DFT results

PBEsol run on TaC, (110) slab, about 9 Å thick, with Zr for the outermost Ta finished: electronic DOS in a window of about ±0.2 eV centered on the Fermi energy = 0.350 states/eV per atom
PBE run on In, (001) film, about 13 Å thick, with Pd for the outermost In (remark: doubtful) finished: electronic DOS in a window of about ±0.2 eV centered on the Fermi energy = 0.458 states/eV per atom
PBE run on BaPb(100) (space group No. 63), 5.3 Å film finished: electronic DOS in a window of about ±0.2 eV centered on the Fermi energy = 1.423 states/eV per atom
LDA run on CoGa₃(100) (space group No. 136), 9.4 Å film finished: work function Φ = 4.57 eV
r2SCAN+rVV10 run on Sn₃Ge₅ (space group No. 215) finished: volume per atom = 27.0 Å³ per atom
TPSS run on rutile TiO2 (space group P42/mnm), (110) surface, 13.1 Å film (remark: doubtful: it includes the strain energy of another functional's geometry) finished: γ_surf = 0.57 J m-2; vs expt.: TiO2 (rutile, P42/mnm): mean surface energy = 2.2 J/m² (anhydrous surface)
PBE+D3(BJ) run on YGaSe₃ (space group No. 156) finished: lattice parameter a = 4.003 Å, unit-cell edge length c = 9.419 Å, density = 5.026 g/cm3, average distance from each atom to its closest neighbor = 2.553 Å, average interlayer spacing = 9.419 Å
PBEsol run on C49-TiSi₂(100), 5.3 Å film finished: electronic DOS in a window of about ±0.2 eV centered on the Fermi energy = 0.821 states/eV per atom
r2SCAN run on Si₅Ge₃Sn₂ (space group No. 160) finished: electronic DOS in a window of about ±0.4 eV centered on the Fermi energy = 0.041 states/eV per atom
LDA run on Ge2SSe (space group Pmc21), sheet, 1 layer finished: calculated direct band gap = 1.003 eV; vs expt.: bulk Ge2SSe (alloy, Pnma): smallest direct gap = 1.38 eV (polarised absorption and photoreflectance)
rev-vdW-DF2 run on WSeTe (space group P-6m2), neutral Se interstitial, 24-atom cell, from the pure elements finished: defect formation enthalpy ΔHf = 3.42 eV
LDA run on CdTe (space group I-4m2), neutral Te vacancy, under +0.75% of biaxial strain in the (001) plane, 32-atom cell, Te-rich finished: defect formation enthalpy ΔHf = 2.68 eV
PBE run on PtPdSi₂(010) (space group No. 26), 12.2 Å film finished: γ_surf = 1.87 J m-2
PW91 run on Al3As2Sb (space group Imm2) finished: calculated band-gap energy = 1.14 eV
PBE run on AlIn₃P₂As₂ (space group No. 1) finished: ΔHf = -0.31 eV/atom
LDA run on BiSb3Te6 (space group Cm), As substituting for Te (site 4 of 6), 1 in 18 (remark: doubtful: it includes the strain energy of another functional's geometry) finished: substitution energy E_sub = 0.57 eV
PBEsol run on Ba₂SnO₄, (001) slab, about 13 Å thick, with Pb for the outermost Ba finished: electron affinity χ = 2.47 eV
PBEsol run on CuPt-ordered In2AsSb (space group R3m), (11-20) surface, 4.5 Å film finished: average distance from each atom to its closest neighbor = 2.647 Å, vertical distance between the film's topmost and bottommost nuclei = 3.096 Å, separation of the closest pair of atoms = 2.594 Å
PBE run on Ti₄C₃N (space group No. 166), neutral vacancy on the titanium sublattice (VTi) (next to 3 C and 3 N), 32-atom cell, from the pure elements finished: defect formation enthalpy ΔHf = 6.69 eV
PBEsol run on PtSn₃P₂ (space group No. 1), substitutional germanium on the phosphorus site (GeP) (site 1 of 4), 25% Ge finished: electronic DOS in a window of about ±0.4 eV centered on the Fermi energy = 0.298 states/eV per atom
PBE+U run on LuScTi₂O₇ (space group No. 5), substitutional vanadium on the titanium site, 16.7% V finished: total spin magnetic moment of the cell = 1 μ_B, highest spin moment of any atom = 0.906 μ_B
Stillinger-Weber (force field) run on Cd₆Zn₄S₆Te₃Se (space group No. 1) finished: polycrystalline shear modulus in the Voigt-Reuss-Hill approximation = 31.56 GPa, modulus of elasticity (Hill average) = 81.69 GPa, largest normal-mode wavenumber at the simulation cell's Brillouin-zone center = 435.3 cm⁻¹, formation energy referenced to the Cm phases of Cd₃Zn₂S₃Se₂ and Cd₃Zn₂S₃Te₂ = -1.048 meV per atom, ν_VRH = 0.294, aggregate compressional wave velocity VP = 4.566 km/s
PBE+D3(BJ) run on WMoS3Se (space group P3m1), Re substituting for Mo, 1 in 4 finished: lattice parameter a = 3.165 Å, unit-cell edge length c = 12.26 Å, average distance from the dopant site to its 6 nearest neighbors = 2.457 Å, volume change per atom = -1.097 %
r2SCAN run on Hf2ZrCN2 (space group P-3m1) finished: lattice parameter a = 3.239 Å, unit-cell edge length c = 7.928 Å